Simulation summary

r2SCAN meta-GGA run on CaScFeH6 (#216) finished: heat of formation = -0.49 eV per atom
r2SCAN meta-GGA run on MoMn2B4 (#71) finished: atomic volume = 8.5 A^3/atom
the Bethe-Salpeter equation (on r2SCAN's bands) run on BaGeO3 (P-1), gap: G0W0 finished: S1 exciton binding energy (BSE) = 0.689 eV, energy of the first bright exciton relative to the lowest singlet exciton = 236 meV, energy difference ΔE between the first non-dark singlet state and the lowest singlet state = 0.000 meV, ΔEST = 145.4 meV
r2SCAN+rVV10, at 0 K, by one route run on NbSBr3 (C2) finished: spontaneous polarization Ps = 48.1 μC/cm2
PBEsol, quasi-harmonic to first order run on Nd3Gd(BO3)4 (#6) finished: average linear thermal expansion coefficient at 300 K (PBEsol) = 14.1 ppm/°C, average αL (PBEsol, 300–1000 K) = 15.3 ppm/°C, mode-averaged Grüneisen parameter at 300 K calculated with the PBEsol functional = 2.00, (∂P/∂T)_V at 300 K from PBEsol = 4.88 MPa/K
r2SCAN+rVV10 run on Tl2BaS2 (#166) finished: volumetric mass density = 6.56 g/cm³, decomposition energy (negative if stable) = 4 meV atom⁻¹, cohesive energy = 3.84 eV per atom
HSE06 hybrid DFT run on AsPO4 (Cc) finished: atomic volume = 13.5 A^3/atom; vs measured: AsPO4 (Pnma): volume 12.71 Å³/atom (diffraction)
r2SCAN meta-GGA run on Pt4Ag4Cd (I4/mmm) finished: volumetric mass density = 14.89 g/cm³, cohesive energy = 4.00 eV per atom, total DOS at the Fermi energy = 0.412 per eV per atom
r2SCAN meta-GGA run on RbTiO2(OH) (Pm) finished: atomic volume = 14.0 A^3/atom
Boltzmann equation in PET-MAD, on a structure that the potential relaxed and DFT didn't run on Na2Bi3In3O12 (#146), temperature: 300 finished: average lattice thermal conductivity at 300 K from the Boltzmann transport equation with a machine-learned potential = 2.45 W m-1 K-1, phonon thermal conductivity in the direction of highest conductivity at 300 K from Boltzmann transport calculations with an ML potential = 2.69 W m-1 K-1, phonon thermal conductivity κph in the direction where it is lowest, from the Boltzmann equation with an ML potential at 300 K = 1.96 W m-1 K-1, lattice thermal conductivity anisotropy ratio κ_max/κ_min at 300 K (BTE, machine-learned potential) = 1.37, isotropic average of κl at 300 K in the absence of isotopic disorder (MLFF-based Boltzmann transport calculation) = 2.45 W m-1 K-1, avg. phonon linewidth/frequency (300 K, BTE, ML potential) = 4.9 %
rev-vdW-DF2 run on PbSc2Br8 (#3) finished: volumetric mass density = 4.42 g/cm³
r2SCAN meta-GGA run on KB2F7 (#5) finished: heat of formation = -3.13 eV per atom
r2SCAN, of the electrons alone, at long wavelengths run on TaO2F (#123) finished: index of refraction = 2.044, double refraction = 0.594
r2SCAN meta-GGA run on SrMg2Pd (#63) finished: flat-surface solar absorptance = 28 %, −ε1/ε2 at 532 nm = 1.00, power reflection coefficient at 532 nm = 65 %, daylight transmittance at a film thickness of 10 nm = 45 %, absolute reflectance anisotropy between polarizations at 532 nm = 11 points
r2SCAN meta-GGA run on KLiSe (#129) finished: frequency of the highest optical mode at q = 0 neglecting LO–TO splitting = 372 cm⁻¹, strongest Raman mode frequency = 135 cm⁻¹, absolute Raman efficiency of the dominant line at wavenumbers greater than 50 cm⁻¹ = 36.6 10⁻⁹ per cm and steradian, combined scattering efficiency of all Raman peaks above 50 cm⁻¹ (longitudinal optical phonons omitted) = 114.1 10⁻⁹ per cm and steradian, integrated intensity of the strongest Raman peak relative to the total above 50 cm⁻¹ (LO modes excluded) = 32 %
HSE06 hybrid DFT run on LiCu2VO4 (#111) finished: theoretical Eg^dir = 2.36 eV